{"compound": "Ca2Mg4Te3S3", "space_group": "C2/m", "method": "PET-OMAD-S (machine-learned potential)", "average volume per atom [Å³ per atom]": 23.5}
{"compound": "PbHg4Se4Te", "space_group": "I-4m2", "method": "DFT (LDA)", "average volume per atom [Å³ per atom]": 30.9}
{"compound": "ordered Sn0.125Si0.875", "space_group": "Pmm2", "system": "at 0.5 GPa", "method": "DFT-PBEsol", "average volume per atom [Å³ per atom]": 21.4}
{"compound": "YSc2InN4", "space_group": "Pmmm", "system": "+0.75% biaxial strain in the (010) plane", "method": "DFT-PBEsol", "average volume per atom [Å³ per atom]": 12.5}
{"compound": "18R-ZnS", "space_group": "R3m", "method": "Stillinger-Weber (force field)", "average volume per atom [Å³ per atom]": 19.8, "lab value": "ZnS (10-layer polytype, P63mc): volume = 19.76 Å³/atom (diffraction)"}
{"compound": "Li3Tl", "space_group": "Fm-3m", "method": "MS1", "average volume per atom [Å³ per atom]": 17.8, "lab value": "volume = 18.55 Å³/atom (diffraction)"}
{"compound": "fcc Cu", "system": "+1% uniaxial strain along [110]", "method": "MS-PBEl", "average volume per atom [Å³ per atom]": 11.4, "lab value": "unstrained Cu (Fm-3m): volume = 11.81 Å³/atom (diffraction)"}
{"compound": "MgBeCd4Se2Te4", "space_group": "C2", "method": "PET-OMAD-S+D3(BJ) (machine-learned potential)", "average volume per atom [Å³ per atom]": 28.4}
{"compound": "InAl3P2SbAs", "space_group": "Amm2", "system": "at 6 GPa", "method": "DFT (r2SCAN)", "average volume per atom [Å³ per atom]": 22.7}
{"compound": "In3Al3Sb2As4", "space_group": "P3m1", "system": "-2% biaxial strain in the (11-20) plane", "method": "DFT-PBEsol", "average volume per atom [Å³ per atom]": 26.8}
{"compound": "Nb3Rh", "space_group": "Pm-3n", "method": "DFT (r2SCAN)", "average volume per atom [Å³ per atom]": 17.0, "lab value": "volume = 16.73 Å³/atom (diffraction)"}
{"compound": "B2 NiMn", "space_group": "Pm-3m", "system": "+1.6% uniaxial strain along [110]", "method": "PET-OMat-S (machine-learned potential)", "average volume per atom [Å³ per atom]": 12.4, "lab value": "unstrained NiMn (Pm-3m): volume = 13.23 Å³/atom (diffraction)"}
{"compound": "Ti3TaAl4", "space_group": "C2/m", "method": "DFT-PBEsol", "average volume per atom [Å³ per atom]": 15.9}
{"compound": "NbNi2", "space_group": "Immm", "system": "+2.4% biaxial strain in the (001) plane", "method": "DFT (r2SCAN)", "average volume per atom [Å³ per atom]": 13.2}
{"compound": "Tl2Au2Se3S", "space_group": "Amm2", "system": "+1.2% uniaxial strain along [010]", "method": "DFT (r2SCAN)", "average volume per atom [Å³ per atom]": 27.3}
{"compound": "MgCN2", "space_group": "P6_3/mmc", "system": "at 4.5 GPa", "method": "DFT (r2SCAN)", "average volume per atom [Å³ per atom]": 10.4}